First-principles data

1. RbSbV₂O₇ (No. 13): PBE+U volume 14.3 Å³/atom
2. ordered PbZr₀.₅Ti₀.₅O₃ (No. 25): DFT (PBE) volume 14.0 Å³/atom
3. Sn2SiGeO8 (Immm), +2% biaxial strain in the (001) plane: MACE-MPA-0 (machine-learned potential) volume 11.0 Å³/atom
4. CdZnF4 (I41/amd): DFT (PBE) volume 12.4 Å³/atom
5. ReMoS₂Te₂ (No. 156), +2% biaxial strain in the (0001) plane: PBE+D3(BJ) volume 20.4 Å³/atom
6. ZnSnN₂ (No. 156): PBE+D3 volume 14.1 Å³/atom
7. AgCd₂AlO₄ (No. 10): DFT (PBEsol) volume 11.9 Å³/atom
8. Hg2GeSe4 (C2): DFT (LDA) volume 25.2 Å³/atom; vs lab value: Hg2GeSe4 (I-4): volume 25.93 Å³/atom (diffraction)
9. ordered NiGe₀.₂₅Si₀.₇₅ (No. 6): SevenNet-0 (machine-learned potential) volume 12.6 Å³/atom
10. Ni₆SiS₂ (No. 107): PET-OMat-S (machine-learned potential) volume 12.2 Å³/atom
11. Ag3CuPd2Sn2 (Amm2): DFT (PBEsol) volume 16.6 Å³/atom
12. LuMo₆S₈ (No. 148): PET-OMat-S (machine-learned potential) volume 17.9 Å³/atom
13. GaBPSb (P3m1), +0.8% biaxial strain in the (10-10) plane: DFT (LDA) volume 18.9 Å³/atom
14. ordered Ta₀.₅Nb₀.₅WSe₄ (No. 25), +1.6% biaxial strain in the (010) plane: GFN1-xTB (tight binding) volume 19.0 Å³/atom
15. GeZnO2 (P3m1), at 10 GPa: DFT (PBEsol) volume 12.1 Å³/atom
16. CdZnS2 (P-4m2), +1% biaxial strain in the (110) plane: PBE+D3 volume 22.2 Å³/atom